At the HSE06 level, calcium tantalum oxynitride (Pmc2₁) shows a computed band gap of 2.68 eV. In the lab, CaTaO2N (orthorhombic perovskite, Pnma) shows a band gap of 2.4 eV (powder, diffuse reflectance).